Relaxed structures from a DFT study of interstitial Mo in Sb2S3 (Pnma)

They can include metastable forms and reference structures, such as a clean host or a free molecule. Learned potentials proposed many of the starting structures, and made any amorphous part.

A periodic cell (MoS36Sb24, charge +5, net moment 1 μB), relaxed in DD-RSH-CAM with forces of up to 0.27 eV/Å left:
61
Lattice="0 0 -11.2231 0 -11.4668 0 -11.522 0 0" pbc="T T T"
Sb -9.631 -7.034 -10.58
Sb -5.747 -7.055 -10.397
Sb -2 -7.035 -10.381
S -5.5 -1.213 -10.058
S -9.591 -1.492 -10.037
S -2.204 -1.192 -10.042
S -9.634 -9.324 -9.6
S -5.696 -9.402 -9.411
S -2.029 -9.403 -9.44
Sb -3.836 -2.915 -9.389
Mo -3.854 -10.989 -9.209
S -7.665 -6.41 -8.813
S -0.069 -6.407 -8.808
S -3.854 -6.266 -8.697
Sb -7.708 -2.447 -8.656
Sb -11.447 -2.468 -8.634
S -7.622 -0.404 -7.282
S -0.03 -0.406 -7.279
S -3.855 -0.272 -7.188
Sb -11.515 -8.285 -7.112
Sb -7.691 -8.284 -7.112
Sb -3.834 -8.161 -6.976
S -9.592 -3.252 -6.834
S -5.727 -3.32 -6.511
S -1.91 -3.308 -6.525
S -9.609 -7.133 -5.976
S -5.834 -7.083 -5.873
S -1.828 -7.088 -5.857
Sb -9.573 -0.981 -5.728
Sb -5.883 -1.192 -5.304
Sb -1.739 -1.179 -5.325
Sb -3.799 -4.433 -4.983
Sb -11.514 -4.554 -4.752
Sb -7.597 -4.559 -4.76
S -11.495 -9.989 -4.578
S -7.779 -9.986 -4.591
S -3.885 -9.83 -4.639
S -3.824 -2.269 -3.812
S -11.453 -2.232 -3.842
S -7.706 -2.247 -3.839
Sb -5.844 -8.813 -3.395
Sb -1.912 -8.815 -3.39
Sb -9.636 -8.904 -3.285
S -5.745 -5.16 -3.126
S -9.58 -5.08 -3.07
S -1.873 -5.145 -3.124
S -5.833 -11.018 -2.059
S -1.912 -11.016 -2.057
S -9.624 -10.975 -1.8
Sb -5.832 -3.164 -1.657
Sb -1.78 -3.157 -1.654
Sb -9.562 -3.177 -1.358
S -3.874 -8.048 -1.259
S -7.649 -8.125 -0.96
S -0.074 -8.13 -0.984
Sb -3.876 -10.378 -0.754
S -3.803 -4.253 -0.368
S -7.599 -4.261 -0.248
S -0.003 -4.251 -0.244
Sb -11.481 -10.374 -0.06
Sb -7.802 -10.381 -0.051

A periodic cell (MoS36Sb24, charge +4, net moment 2 μB), relaxed in DD-RSH-CAM with forces of up to 0.11 eV/Å left:
61
Lattice="0 0 -11.2231 0 -11.4668 0 -11.522 0 0" pbc="T T T"
Sb -9.634 -7 -10.568
Sb -5.753 -7.033 -10.39
Sb -1.992 -7.043 -10.346
S -2.224 -1.202 -10.098
S -9.58 -1.464 -10.041
S -5.582 -1.277 -10.047
S -9.628 -9.295 -9.591
S -5.709 -9.377 -9.416
Sb -3.836 -2.899 -9.358
Mo -3.89 -11 -9.269
S -2.005 -9.36 -9.344
S -7.667 -6.398 -8.799
S -0.048 -6.389 -8.787
S -3.872 -6.269 -8.668
Sb -7.683 -2.454 -8.717
Sb -11.432 -2.447 -8.644
S -7.641 -0.432 -7.285
S -0.015 -0.398 -7.278
S -3.822 -0.443 -7.205
Sb -11.501 -8.296 -7.117
Sb -7.693 -8.281 -7.104
Sb -3.831 -8.204 -7.009
S -9.631 -3.273 -6.791
S -5.737 -3.369 -6.533
S -1.884 -3.326 -6.52
S -9.594 -7.117 -5.963
S -5.825 -7.106 -5.869
S -1.842 -7.114 -5.881
Sb -9.569 -1.047 -5.658
Sb -5.815 -1.169 -5.454
Sb -1.808 -1.128 -5.417
Sb -3.786 -4.443 -4.965
Sb -11.51 -4.532 -4.761
Sb -7.587 -4.542 -4.77
S -11.506 -9.97 -4.568
S -7.775 -9.978 -4.573
S -3.887 -9.842 -4.636
S -7.689 -2.252 -3.854
S -11.479 -2.256 -3.807
S -3.82 -2.272 -3.83
Sb -5.838 -8.801 -3.4
Sb -1.925 -8.805 -3.391
Sb -9.638 -8.892 -3.273
S -5.736 -5.165 -3.121
S -1.885 -5.16 -3.116
S -9.566 -5.131 -3.064
S -5.826 -11.001 -2.04
S -1.919 -10.993 -2.037
S -9.639 -10.958 -1.782
Sb -5.815 -3.164 -1.654
Sb -1.781 -3.154 -1.67
Sb -9.556 -3.204 -1.443
S -3.867 -8.019 -1.235
S -7.652 -8.105 -0.967
S -0.079 -8.107 -0.964
Sb -3.875 -10.348 -0.747
S -11.514 -4.233 -0.256
S -3.821 -4.24 -0.333
S -7.592 -4.249 -0.246
Sb -7.792 -10.361 -0.052
Sb -11.476 -10.341 -0.013

A periodic cell (MoS36Sb24, charge +3, net moment 3 μB), relaxed in DD-RSH-CAM:
61
Lattice="0 0 -11.2231 0 -11.4668 0 -11.522 0 0" pbc="T T T"
Sb -9.6 -6.973 -10.573
Sb -5.734 -7.025 -10.406
Sb -1.953 -7.007 -10.387
S -9.617 -1.425 -10.06
S -5.557 -1.291 -10.054
S -2.139 -1.289 -10.051
S -9.618 -9.277 -9.61
Mo -3.851 -10.959 -9.436
S -5.739 -9.316 -9.383
S -1.954 -9.317 -9.391
Sb -3.848 -2.676 -8.851
S -7.673 -6.385 -8.803
S -0.019 -6.374 -8.794
S -3.84 -6.266 -8.688
Sb -11.506 -2.415 -8.714
Sb -7.724 -2.42 -8.702
S -3.842 -0.643 -7.27
S -7.644 -0.42 -7.273
S -0.038 -0.42 -7.27
Sb -11.483 -8.286 -7.139
Sb -7.698 -8.29 -7.138
Sb -3.822 -8.22 -7.103
S -9.597 -3.284 -6.766
S -5.773 -3.392 -6.51
S -1.892 -3.389 -6.509
S -9.587 -7.109 -5.966
S -5.802 -7.134 -5.926
S -1.842 -7.133 -5.914
Sb -9.596 -1.091 -5.617
Sb -5.832 -1.173 -5.446
Sb -1.833 -1.172 -5.441
Sb -3.823 -4.49 -4.879
Sb -11.515 -4.539 -4.755
Sb -7.651 -4.542 -4.754
S -3.877 -9.87 -4.663
S -11.488 -9.97 -4.587
S -7.767 -9.974 -4.597
S -11.474 -2.251 -3.853
S -7.716 -2.256 -3.852
S -3.836 -2.295 -3.81
Sb -5.829 -8.792 -3.471
Sb -1.908 -8.793 -3.461
Sb -9.624 -8.887 -3.281
S -5.775 -5.179 -3.104
S -1.874 -5.171 -3.104
S -9.59 -5.143 -3.033
S -5.816 -10.97 -2.074
S -1.905 -10.971 -2.075
S -9.614 -10.942 -1.79
Sb -5.744 -3.216 -1.547
Sb -1.89 -3.214 -1.542
Sb -9.577 -3.205 -1.423
S -3.856 -7.965 -1.264
S -7.638 -8.083 -0.985
S -0.061 -8.085 -1.003
Sb -3.861 -10.296 -0.823
S -3.814 -4.291 -0.295
S -7.622 -4.263 -0.22
S -0.006 -4.259 -0.214
Sb -11.482 -10.316 -0.036
Sb -7.77 -10.329 -0.043

A periodic cell (MoS36Sb24, charge +2, net moment 2 μB), relaxed in DD-RSH-CAM:
61
Lattice="0 0 -11.2231 0 -11.4668 0 -11.522 0 0" pbc="T T T"
Sb -9.571 -6.961 -10.58
Sb -5.698 -7.029 -10.455
Sb -1.93 -7.03 -10.415
S -9.607 -1.398 -10.092
S -5.583 -1.288 -10.053
S -2.117 -1.301 -10.087
S -9.59 -9.274 -9.644
Mo -3.827 -10.955 -9.482
S -5.719 -9.316 -9.431
S -1.957 -9.282 -9.28
Sb -3.856 -2.671 -8.863
S -11.508 -6.376 -8.814
S -7.653 -6.39 -8.829
Sb -7.681 -2.428 -8.765
Sb -0.004 -2.392 -8.787
S -3.834 -6.279 -8.722
S -3.829 -0.649 -7.301
S -7.665 -0.456 -7.278
S -0.027 -0.44 -7.283
Sb -11.463 -8.294 -7.168
Sb -3.767 -8.272 -7.192
Sb -7.679 -8.282 -7.148
S -9.605 -3.347 -6.694
S -5.771 -3.413 -6.539
S -1.889 -3.403 -6.531
S -9.558 -7.097 -5.97
S -5.785 -7.167 -5.949
S -1.813 -7.152 -5.943
Sb -9.599 -1.142 -5.604
Sb -5.823 -1.19 -5.494
Sb -1.863 -1.175 -5.485
Sb -3.807 -4.523 -4.876
Sb -7.657 -4.556 -4.806
Sb -11.482 -4.544 -4.824
S -3.864 -9.898 -4.69
S -11.481 -9.977 -4.604
S -7.754 -9.981 -4.599
S -7.699 -2.276 -3.868
S -11.497 -2.29 -3.842
S -3.834 -2.313 -3.836
Sb -5.802 -8.798 -3.497
Sb -1.905 -8.818 -3.477
Sb -9.618 -8.888 -3.298
S -9.576 -5.163 -3.06
S -5.764 -5.186 -3.121
S -1.877 -5.194 -3.132
S -5.794 -10.961 -2.08
S -1.891 -10.986 -2.094
S -9.613 -10.94 -1.798
Sb -5.732 -3.227 -1.568
Sb -1.894 -3.234 -1.593
Sb -9.579 -3.212 -1.48
S -3.825 -7.971 -1.254
S -7.625 -8.08 -1.028
S -0.045 -8.08 -1.028
Sb -3.825 -10.321 -0.793
S -3.816 -4.297 -0.308
S -0.001 -4.254 -0.25
S -7.624 -4.253 -0.241
Sb -7.716 -10.326 -0.078
Sb -11.448 -10.299 -0.042

A periodic cell (MoS36Sb24, charge +1, net moment 1 μB), relaxed in DD-RSH-CAM:
61
Lattice="0 0 -11.2231 0 -11.4668 0 -11.522 0 0" pbc="T T T"
Sb -9.589 -7.004 -10.58
Sb -5.718 -6.972 -10.493
Sb -1.956 -7.001 -10.425
S -9.65 -1.395 -10.05
S -5.572 -1.219 -9.959
S -2.188 -1.212 -9.999
S -9.6 -9.297 -9.662
S -5.852 -9.328 -9.617
S -1.905 -9.343 -9.419
Mo -3.924 -10.735 -9.287
Sb -3.879 -2.665 -8.868
S -7.663 -6.402 -8.819
S -0.008 -6.358 -8.79
Sb -0.058 -2.363 -8.758
S -3.879 -6.553 -8.744
Sb -7.754 -2.422 -8.707
Sb -3.541 -8.717 -7.385
S -3.847 -0.676 -7.276
S -7.658 -0.443 -7.257
Sb -7.681 -8.346 -7.208
S -0.053 -0.431 -7.229
Sb -11.431 -8.169 -7.01
S -9.592 -3.31 -6.75
S -5.773 -3.423 -6.51
S -1.901 -3.408 -6.464
S -5.67 -7.482 -6.089
S -9.438 -7.1 -5.931
S -1.465 -6.942 -5.594
Sb -9.627 -1.147 -5.567
Sb -5.824 -1.181 -5.498
Sb -1.835 -1.175 -5.386
Sb -3.852 -4.523 -4.87
Sb -0.063 -4.603 -4.806
S -3.813 -10.01 -4.651
Sb -7.714 -4.573 -4.73
S -11.516 -9.99 -4.594
S -7.741 -10.032 -4.579
S -7.73 -2.283 -3.842
S -3.854 -2.317 -3.812
S -11.488 -2.233 -3.811
Sb -5.769 -8.806 -3.647
Sb -1.874 -8.773 -3.505
Sb -9.608 -8.916 -3.24
S -5.791 -5.179 -3.086
S -1.879 -5.124 -3.076
S -9.583 -5.19 -2.991
S -1.921 -10.969 -2.008
S -5.754 -10.931 -2.007
S -9.649 -11.003 -1.876
Sb -5.759 -3.19 -1.554
Sb -1.88 -3.134 -1.564
Sb -9.581 -3.205 -1.471
S -3.825 -7.901 -1.195
S -7.693 -8.109 -1.08
S -0.031 -8.103 -1.061
Sb -3.833 -10.239 -0.708
S -3.813 -4.224 -0.305
S -7.624 -4.22 -0.21
S -0.014 -4.203 -0.228
Sb -11.42 -10.358 -0.141
Sb -7.668 -10.337 -0.067

A periodic cell (MoS36Sb24), relaxed in DD-RSH-CAM with forces of up to 0.13 eV/Å left:
61
Lattice="0 0 -11.2231 0 -11.4668 0 -11.522 0 0" pbc="T T T"
Sb -0.004 -10.095 -11.082
Sb -2.058 -6.873 -10.369
Sb -9.5 -6.828 -10.365
Sb -5.782 -6.563 -10.313
S -5.807 -1.536 -10.249
S -9.642 -1.414 -10.226
S -1.988 -1.425 -10.22
S -9.673 -9.13 -9.575
S -1.861 -9.131 -9.494
S -5.794 -9.857 -8.957
Sb -7.755 -2.589 -9.033
Sb -3.865 -2.613 -9.023
Sb -0.05 -2.504 -8.964
S -11.504 -6.203 -8.687
S -7.581 -6.271 -8.574
S -4.044 -6.234 -8.553
Mo -5.779 -7.998 -7.947
S -0.033 -0.493 -7.459
S -7.691 -0.638 -7.427
S -3.898 -0.649 -7.437
Sb -11.505 -8.145 -7.122
Sb -3.354 -9.082 -6.854
Sb -8.19 -9.047 -6.811
S -9.648 -3.407 -6.68
S -1.926 -3.403 -6.69
S -5.781 -3.475 -6.618
S -1.966 -7.169 -5.966
S -9.55 -7.131 -5.916
S -5.77 -6.958 -5.697
Sb -9.634 -1.163 -5.733
Sb -1.953 -1.152 -5.746
Sb -5.79 -1.24 -5.612
Sb -7.693 -4.55 -4.93
Sb -3.894 -4.545 -4.931
Sb -0.029 -4.52 -4.912
S -3.969 -9.86 -4.552
S -7.628 -9.833 -4.494
S -0.04 -9.897 -4.361
S -0.027 -2.265 -3.969
S -7.725 -2.258 -3.946
S -3.853 -2.256 -3.949
Sb -5.78 -8.299 -3.619
Sb -1.936 -8.763 -3.17
Sb -9.698 -8.717 -3.156
S -9.646 -5.146 -3.158
S -5.787 -5.078 -3.17
S -1.908 -5.146 -3.159
S -5.775 -10.758 -1.889
S -2.074 -10.852 -1.812
S -9.529 -10.818 -1.799
Sb -9.64 -3.155 -1.663
Sb -1.894 -3.163 -1.655
Sb -5.762 -3.074 -1.626
S -0.052 -7.928 -1.049
S -7.695 -7.885 -0.927
S -3.869 -7.897 -0.858
S -7.698 -4.206 -0.418
S -3.829 -4.227 -0.428
S -0.001 -4.237 -0.362
Sb -7.651 -10.224 -0.259
Sb -3.924 -10.262 -0.246

A periodic cell (MoS36Sb24, charge -1, net moment 1 μB), relaxed in DD-RSH-CAM:
61
Lattice="0 0 -11.2231 0 -11.4668 0 -11.522 0 0" pbc="T T T"
Sb -6.912 -10.047 -11.208
Sb -5.923 -6.811 -11.103
Sb -9.64 -6.931 -10.458
Sb -1.876 -6.941 -10.484
Mo -4.42 -8.954 -10.338
S -5.869 -1.533 -10.09
S -1.965 -1.488 -10.067
S -9.689 -1.418 -10.091
S -2.09 -9.264 -9.719
S -9.616 -9.199 -9.586
S -3.964 -6.722 -9.019
S -7.649 -6.35 -8.925
S -0.031 -6.252 -8.803
Sb -7.81 -2.569 -8.832
Sb -3.895 -2.59 -8.831
Sb -0.02 -2.552 -8.827
S -5.599 -9.706 -8.528
Sb -7.638 -8.232 -7.272
S -7.772 -0.589 -7.307
S -3.853 -0.623 -7.293
S -0.04 -0.567 -7.299
Sb -3.773 -8.371 -7.023
Sb -0.037 -8.153 -7.033
S -9.642 -3.436 -6.485
S -5.819 -3.441 -6.548
S -1.945 -3.446 -6.512
S -5.724 -7.116 -6.018
S -9.634 -7.044 -5.981
S -1.843 -6.925 -5.868
Sb -9.654 -1.163 -5.552
Sb -5.822 -1.193 -5.594
Sb -1.934 -1.194 -5.54
Sb -7.732 -4.528 -4.763
Sb -0.034 -4.543 -4.784
S -7.774 -9.968 -4.707
S -0.097 -9.91 -4.665
Sb -3.847 -4.528 -4.75
S -3.879 -9.908 -4.628
S -7.711 -2.276 -3.819
S -3.886 -2.267 -3.827
S -0.055 -2.268 -3.817
Sb -9.667 -8.988 -3.352
Sb -5.813 -8.85 -3.4
Sb -1.988 -8.858 -3.219
S -9.626 -5.14 -3.03
S -5.79 -5.124 -3.037
S -1.958 -5.113 -3.026
S -5.856 -11.069 -2.141
S -1.928 -11.008 -1.994
S -9.581 -10.972 -1.891
Sb -9.653 -3.106 -1.553
Sb -5.766 -3.112 -1.501
Sb -1.947 -3.108 -1.493
S -3.999 -7.929 -1.312
S -7.724 -8.008 -1.229
S -0.013 -8.106 -1.096
Sb -3.911 -11.314 -0.518
S -7.749 -4.17 -0.293
S -3.845 -4.217 -0.268
S -0.014 -4.22 -0.28
Sb -11.226 -10.335 -0.119

A periodic cell (MoS36Sb24, charge -2, net moment 2 μB), relaxed in DD-RSH-CAM with forces of up to 0.10 eV/Å left:
61
Lattice="0 0 -11.2231 0 -11.4668 0 -11.522 0 0" pbc="T T T"
Sb -6.913 -9.996 -11.178
Sb -6.002 -6.772 -11.031
Sb -1.895 -6.984 -10.483
Sb -9.695 -6.94 -10.469
Mo -4.46 -8.899 -10.36
S -5.857 -1.541 -10.086
S -1.955 -1.52 -10.073
S -9.694 -1.42 -10.097
S -2.076 -9.257 -9.639
S -9.612 -9.197 -9.583
S -3.999 -6.68 -9.025
S -7.617 -6.394 -8.946
S -0.035 -6.234 -8.809
Sb -7.807 -2.571 -8.849
Sb -3.886 -2.619 -8.832
Sb -0.012 -2.575 -8.837
S -5.629 -9.705 -8.392
Sb -7.546 -8.314 -7.303
S -7.779 -0.597 -7.32
S -3.833 -0.64 -7.32
S -0.032 -0.585 -7.313
Sb -3.789 -8.376 -7.068
Sb -0.027 -8.131 -6.986
S -5.814 -3.439 -6.572
S -1.94 -3.452 -6.528
S -9.635 -3.443 -6.489
S -5.712 -7.126 -6.01
S -9.678 -6.994 -5.929
S -1.837 -6.898 -5.849
Sb -5.817 -1.184 -5.623
Sb -1.921 -1.196 -5.552
Sb -9.666 -1.164 -5.547
Sb -0.012 -4.574 -4.809
Sb -7.728 -4.537 -4.775
Sb -3.825 -4.539 -4.756
S -7.746 -10.018 -4.677
S -0.071 -9.949 -4.692
S -3.888 -9.902 -4.627
S -7.694 -2.276 -3.833
S -3.883 -2.267 -3.841
S -0.057 -2.272 -3.838
Sb -9.672 -9.017 -3.402
Sb -5.798 -8.854 -3.354
Sb -2.043 -8.841 -3.186
S -9.617 -5.121 -3.034
S -5.783 -5.119 -3.037
S -1.952 -5.102 -3.027
S -5.853 -11.076 -2.115
S -1.93 -11.001 -1.971
S -9.612 -10.976 -1.881
Sb -9.658 -3.074 -1.576
Sb -5.756 -3.106 -1.514
Sb -1.951 -3.091 -1.499
S -3.928 -7.957 -1.372
S -7.753 -7.986 -1.233
S -0.007 -8.083 -1.091
Sb -3.921 -11.303 -0.489
S -3.839 -4.221 -0.284
S -0.008 -4.201 -0.301
S -7.758 -4.143 -0.317
Sb -11.255 -10.316 -0.115

A periodic cell (MoS36Sb24, charge -3, net moment 1 μB), relaxed in DD-RSH-CAM:
61
Lattice="0 0 -11.2231 0 -11.4668 0 -11.522 0 0" pbc="T T T"
Sb -6.877 -9.961 -11.152
Sb -6.032 -6.762 -11.007
Sb -1.922 -6.977 -10.462
Sb -9.749 -6.95 -10.5
Mo -4.465 -8.83 -10.422
S -5.873 -1.546 -10.08
S -1.947 -1.534 -10.059
S -9.697 -1.408 -10.107
S -2.101 -9.258 -9.636
S -9.609 -9.184 -9.567
S -3.988 -6.659 -8.984
S -7.597 -6.378 -8.929
Sb -7.813 -2.583 -8.868
Sb -0.003 -2.609 -8.855
S -0.045 -6.238 -8.814
Sb -3.889 -2.632 -8.824
S -5.666 -9.675 -8.444
Sb -7.41 -8.278 -7.349
S -7.802 -0.614 -7.334
S -3.86 -0.642 -7.341
S -0.028 -0.617 -7.329
Sb -3.715 -8.346 -7.071
Sb -0.051 -8.156 -6.901
S -5.836 -3.445 -6.585
S -1.957 -3.448 -6.556
S -9.63 -3.471 -6.466
S -5.625 -7.132 -5.972
S -1.934 -6.896 -5.869
S -9.85 -6.934 -5.788
Sb -5.85 -1.181 -5.657
Sb -1.94 -1.208 -5.553
Sb -9.727 -1.142 -5.545
S -11.407 -10.047 -4.834
Sb -11.457 -4.612 -4.843
Sb -7.695 -4.532 -4.786
S -7.706 -10.058 -4.685
Sb -3.785 -4.541 -4.732
S -3.904 -9.957 -4.632
S -0.077 -2.257 -3.873
S -7.681 -2.289 -3.825
S -3.87 -2.26 -3.848
Sb -9.663 -9.042 -3.46
Sb -5.816 -8.92 -3.389
Sb -2.168 -8.876 -3.074
S -9.626 -5.093 -3.046
S -5.773 -5.124 -3.034
S -1.947 -5.107 -3.021
S -5.836 -11.102 -2.078
S -9.605 -10.984 -1.868
S -1.945 -10.995 -1.928
Sb -9.675 -3.029 -1.586
S -3.846 -7.919 -1.455
Sb -5.769 -3.11 -1.526
Sb -1.961 -3.104 -1.499
S -7.758 -7.96 -1.244
S -11.505 -8.065 -1.048
Sb -3.937 -11.217 -0.377
S -3.843 -4.224 -0.278
S -0.004 -4.203 -0.314
S -7.79 -4.129 -0.348
Sb -11.2 -10.309 -0.088

A periodic cell (MoS36Sb24, charge -4, net moment 2 μB), relaxed in DD-RSH-CAM:
61
Lattice="0 0 -11.2231 0 -11.4668 0 -11.522 0 0" pbc="T T T"
Sb -3.845 -10.203 -11.206
S -6.02 -1.398 -10.49
Sb -5.782 -6.855 -10.449
Sb -9.723 -6.84 -10.292
Sb -1.847 -5.87 -10.161
S -9.572 -1.387 -10.179
S -1.917 -1.344 -9.887
S -5.813 -9.154 -9.668
S -1.953 -9.234 -9.716
S -9.706 -9.167 -9.624
Sb -7.646 -2.666 -9.289
Sb -3.342 -3.514 -9.229
Sb -11.436 -2.613 -9.063
S -7.742 -6.254 -8.791
S -3.99 -6.227 -8.736
S -11.489 -6.186 -8.589
Mo -2.111 -11.05 -8.003
S -4.434 -0.205 -7.843
S -11.414 -0.52 -7.483
S -7.663 -0.686 -7.308
Sb -3.707 -9.106 -6.803
Sb -0.41 -9.024 -6.795
Sb -7.71 -8.194 -6.81
S -5.646 -3.489 -6.51
S -9.657 -3.449 -6.52
S -1.861 -3.404 -6.538
S -2.003 -7.354 -5.944
Sb -5.632 -1.093 -5.872
S -5.961 -6.906 -5.751
S -9.48 -6.975 -5.748
Sb -1.652 -1.025 -5.726
Sb -9.286 -1.282 -5.444
Sb -7.526 -4.887 -4.902
Sb -11.4 -4.615 -4.904
Sb -3.828 -4.47 -4.857
S -7.711 -9.915 -4.633
S -3.896 -10.125 -4.489
S -0.084 -10.09 -4.497
S -7.677 -2.282 -3.814
S -3.74 -2.301 -3.769
S -11.359 -2.467 -3.629
Sb -9.591 -8.839 -3.211
Sb -5.821 -8.822 -3.186
Sb -1.951 -8.878 -3.096
S -5.736 -5.125 -3.064
S -9.523 -5.275 -3.045
S -1.862 -5.182 -3.025
S -9.602 -10.964 -1.922
S -5.852 -10.925 -1.887
Sb -1.827 -3.047 -1.895
S -1.983 -10.975 -1.811
Sb -9.526 -3.14 -1.821
Sb -5.846 -2.97 -1.537
S -3.889 -8.066 -1.179
S -0.068 -8.092 -1.23
S -7.743 -8.05 -1.233
S -3.879 -4.148 -0.423
S -7.584 -4.29 -0.311
S -11.475 -4.029 -0.285
Sb -7.684 -10.303 -0.184
Sb -0.042 -10.216 -0.03

A periodic cell (MoS36Sb24, net moment 2 μB), relaxed in DD-RSH-CAM:
61
Lattice="0 0 -11.2231 0 -11.4668 0 -11.522 0 0" pbc="T T T"
Sb -4.029 -10.292 -11.187
Sb -0.096 -10.183 -11.17
Sb -2.256 -6.899 -10.368
Sb -5.884 -6.51 -10.397
Sb -9.654 -6.797 -10.307
S -5.761 -1.508 -10.267
S -9.603 -1.406 -10.234
S -1.928 -1.42 -10.205
S -9.697 -9.111 -9.594
S -1.909 -9.149 -9.471
S -5.893 -9.717 -9.243
Sb -7.708 -2.568 -9.05
Sb -3.828 -2.559 -8.987
Sb -0.003 -2.517 -8.97
S -11.504 -6.196 -8.657
S -7.664 -6.199 -8.6
S -4.083 -6.23 -8.627
Mo -5.968 -7.874 -7.991
S -11.492 -0.511 -7.452
S -7.643 -0.629 -7.432
S -3.851 -0.589 -7.422
Sb -11.487 -8.169 -7.12
Sb -8.241 -9.08 -6.799
Sb -3.555 -8.862 -6.803
S -9.586 -3.411 -6.667
S -1.888 -3.407 -6.715
S -5.731 -3.474 -6.632
S -1.973 -7.137 -5.997
S -9.571 -7.131 -5.921
Sb -9.581 -1.139 -5.767
S -5.567 -7.078 -5.715
Sb -1.897 -1.192 -5.704
Sb -5.732 -1.235 -5.626
Sb -3.87 -4.558 -4.935
Sb -11.517 -4.521 -4.911
Sb -7.676 -4.538 -4.938
S -3.931 -9.982 -4.582
S -7.628 -9.869 -4.481
S -0.052 -9.842 -4.406
S -3.808 -2.261 -3.955
S -0.004 -2.265 -3.982
S -7.667 -2.284 -3.94
Sb -5.732 -8.535 -3.518
S -1.867 -5.162 -3.163
S -9.611 -5.116 -3.174
S -5.738 -5.116 -3.179
Sb -1.884 -8.827 -3.063
Sb -9.715 -8.714 -3.107
S -9.598 -10.834 -1.816
S -5.77 -10.744 -1.797
S -2.02 -10.871 -1.731
Sb -1.856 -3.176 -1.663
Sb -9.616 -3.108 -1.673
Sb -5.715 -3.099 -1.658
S -0.086 -7.991 -1.117
S -7.702 -7.881 -0.999
S -3.959 -7.95 -0.757
S -7.677 -4.175 -0.452
S -11.472 -4.23 -0.372
S -3.779 -4.236 -0.422
Sb -7.733 -10.174 -0.204

A periodic cell (MoS36Sb24, charge -2), relaxed in DD-RSH-CAM:
61
Lattice="0 0 -11.2231 0 -11.4668 0 -11.522 0 0" pbc="T T T"
Sb -6.864 -9.984 -11.199
Sb -5.944 -6.773 -11.043
Sb -9.679 -6.958 -10.48
Mo -4.393 -8.879 -10.401
Sb -1.923 -6.935 -10.449
S -5.872 -1.535 -10.087
S -1.956 -1.52 -10.062
S -9.696 -1.424 -10.103
S -2.128 -9.275 -9.698
S -9.604 -9.2 -9.57
S -3.977 -6.695 -8.972
S -7.587 -6.374 -8.949
Sb -7.812 -2.57 -8.852
S -0.042 -6.248 -8.808
Sb -3.891 -2.607 -8.821
Sb -0.013 -2.577 -8.826
S -5.668 -9.666 -8.559
Sb -7.451 -8.291 -7.361
S -7.785 -0.6 -7.315
S -3.866 -0.618 -7.321
S -0.027 -0.58 -7.316
Sb -3.729 -8.345 -7.001
Sb -0.039 -8.145 -6.967
S -5.822 -3.442 -6.564
S -1.955 -3.439 -6.553
S -9.642 -3.45 -6.472
S -5.656 -7.137 -5.967
S -9.774 -6.983 -5.876
S -1.914 -6.919 -5.855
Sb -5.822 -1.189 -5.611
Sb -1.927 -1.194 -5.562
Sb -9.66 -1.156 -5.541
Sb -11.504 -4.569 -4.803
Sb -7.723 -4.534 -4.773
S -7.782 -10.039 -4.706
S -0.07 -9.953 -4.702
Sb -3.829 -4.533 -4.743
S -3.873 -9.945 -4.637
S -7.704 -2.279 -3.825
S -3.881 -2.257 -3.839
S -0.071 -2.272 -3.835
Sb -9.666 -9.008 -3.433
Sb -5.785 -8.895 -3.358
Sb -2.067 -8.892 -3.168
S -9.63 -5.114 -3.034
S -5.786 -5.112 -3.038
S -1.964 -5.115 -3.015
S -5.82 -11.109 -2.127
S -9.592 -10.969 -1.887
S -1.929 -11.011 -1.945
Sb -9.665 -3.066 -1.565
Sb -5.763 -3.098 -1.503
Sb -1.954 -3.109 -1.502
S -3.997 -7.951 -1.417
S -7.722 -7.961 -1.245
S -0.024 -8.084 -1.053
Sb -3.927 -11.267 -0.419
S -3.852 -4.224 -0.273
S -0.011 -4.207 -0.296
S -7.762 -4.149 -0.322
Sb -11.219 -10.331 -0.125

A periodic cell (MoS36Sb24, charge -2, net moment 2 μB), relaxed in DD-RSH-CAM:
61
Lattice="0 0 -11.2231 0 -11.4668 0 -11.522 0 0" pbc="T T T"
Sb -6.91 -10.001 -11.17
Sb -5.997 -6.772 -11.073
Sb -1.883 -6.982 -10.462
Sb -9.69 -6.942 -10.485
Mo -4.456 -8.892 -10.381
S -5.869 -1.534 -10.082
S -1.959 -1.516 -10.059
S -9.696 -1.409 -10.101
S -2.067 -9.265 -9.648
S -9.596 -9.189 -9.575
S -3.988 -6.692 -9.02
S -7.59 -6.38 -8.967
Sb -7.813 -2.566 -8.854
S -0.035 -6.238 -8.806
Sb -3.886 -2.618 -8.817
Sb -0.015 -2.568 -8.831
S -5.679 -9.703 -8.436
Sb -7.472 -8.295 -7.348
S -7.795 -0.602 -7.311
S -3.85 -0.63 -7.32
S -0.03 -0.578 -7.311
Sb -3.721 -8.356 -7.05
Sb -0.03 -8.15 -6.972
S -5.824 -3.439 -6.567
S -9.64 -3.451 -6.474
S -1.95 -3.444 -6.545
S -5.658 -7.124 -6.02
S -9.769 -6.989 -5.865
S -1.895 -6.912 -5.877
Sb -5.821 -1.185 -5.62
Sb -1.924 -1.198 -5.554
Sb -9.667 -1.161 -5.54
Sb -11.494 -4.578 -4.805
Sb -7.711 -4.539 -4.78
S -7.756 -10.038 -4.686
S -0.082 -9.959 -4.69
Sb -3.814 -4.54 -4.745
S -3.874 -9.909 -4.62
S -7.7 -2.283 -3.833
S -3.882 -2.264 -3.84
S -0.07 -2.275 -3.84
Sb -9.668 -9.017 -3.425
Sb -5.794 -8.868 -3.365
Sb -2.049 -8.849 -3.169
S -9.623 -5.113 -3.036
S -5.785 -5.115 -3.035
S -1.959 -5.112 -3.017
S -5.85 -11.077 -2.116
S -1.932 -10.998 -1.956
S -9.6 -10.977 -1.881
Sb -9.672 -3.057 -1.571
Sb -5.763 -3.1 -1.506
Sb -1.956 -3.107 -1.497
S -3.948 -7.967 -1.399
S -7.759 -7.983 -1.234
S -11.516 -8.082 -1.078
Sb -3.925 -11.297 -0.481
S -3.852 -4.221 -0.274
S -0.009 -4.204 -0.295
S -7.773 -4.141 -0.323
Sb -11.222 -10.315 -0.108
